Simulation summary

Calculations on MnO (P6₃/m, #176) with r2SCAN+U yield a density of 3.68 g/cm³ and an energy above competing phases of 101 meV/atom. As measured, MnO (cubic, Fm-3m) has a density of 5.37 g/cm³ (298 K).

Calculations on Cu3PaTe4 (P-43m) with DFT-r2SCAN yield a volume of 29 Å³/atom.

Calculations on NaCaVF₅ (C2/m, #12) with DFT-r2SCAN yield a density of 3.13 g/cm³, an energy above competing phases of 34 meV/atom and a cohesive energy of 4.98 eV/atom.

Calculations on VCrPt₆ (Fm3̄m, #225) with DFT-PBE yield a formation energy of -0.4 eV/atom.

Calculations on Cs₂AgIBr₂ (Cmc2₁, #36) with HSEsol yield a volume of 48 Å³/atom.

Calculations on AgBiOS (Pcca) with r2SCAN+rVV10 yield a magnetic moment of 0.0 μB/atom.

Calculations on Cs₂BiSbSe₄ (P2₁, #4) with DFT-HSE06 yield a computed band gap of 1.8 eV.

Calculations on MnV₄N₅ (Cm, #8) with DFT-r2SCAN yield a volume of 9 Å³/atom.

With r2SCAN+U+rVV10, we obtain for cubic KMnCl₃ a formation energy of -1.9 eV/atom. Measurements on KMnCl3 (phase not stated) find a formation enthalpy of -223.4 kcal/mol (298 K, solution calorimetry).

Calculations on HgSO₄ (C2, #5) with r2SCANh yield a volume of 15 Å³/atom. As measured, HgSO4 (Pmn21) has a volume of 12.65 Å³/atom (diffraction).

With r2SCAN+rVV10, we obtain for FeCoSi (P3̄m1, #164) a volume of 11 Å³/atom.

With DFT-r2SCAN, we obtain for Mo₄Ni₅Si₃ (P2/m, #10) a largest atomic moment of 0.11 μB, a magnetisation of 0.04 T, a size of the spin polarisation at Fermi level of 3 % and a lead of parallel spins over the best other order of 0.0 meV per magnetic atom.

With r2SCAN+rVV10, we obtain for 2H-GaS a shear modulus of 23 GPa and a Young's modulus of 57 GPa.

With DFT-r2SCAN, we obtain for Ra2NiFeO6 (R-3m) (remark: the magnetic order is undecided) a magnetic moment of 0.4 μB/atom.

With G0W0 with the Bethe-Salpeter equation (from r2SCAN), we obtain for KScS₂ (R3̄m, #166) an energy of the lowest direct exciton by G0W0 and the Bethe-Salpeter equation of 3.88 eV and a computed binding energy of the exciton that the optical gap counts of 0.54 eV.

With r2SCAN+rVV10, we obtain for Cs₇Sr₁₇I₃₉ (P1, #1) (remark: the crystal is unstable) an energy to give off solid I of 2.53 eV per I atom.

Calculations on K₂MgCdBr₆ (P2₁/m, #11) with DFT-r2SCAN yield a magnetic moment of 0.0 μB/atom.

With PBE+U, we obtain for NiSeO₄ (Cmcm, #63) a computed least direct gap of 2.73 eV.

Calculations on YbHf₂Ta₃Ge₃ (I4/mmm, #139) with the free ion's multiplets yield a free f ion's effective moment at 300 K of 4.5 μB.

Calculations on O₂H₄SeBr₂ (P1, #1) with r2SCAN+D4 yield a formation energy of -0.7 eV/atom.

Calculations on NaCrVO6 (C2) with DFT-r2SCAN yield a magnetic moment of 0.0 μB/atom.

With r2SCAN+D4, we obtain for GeAsH₄Cl₃ (P1, #1) a magnetic moment of 0.0 μB/atom.

Calculations on CsLaSnSe₄ (P2₁, #4) with DFT-HSE06 yield a computed least direct gap of 2.69 eV.

Calculations on CsCuTe (P6₃/mmc, #194) with DFT-HSE06 yield a computed band gap of 1.5 eV.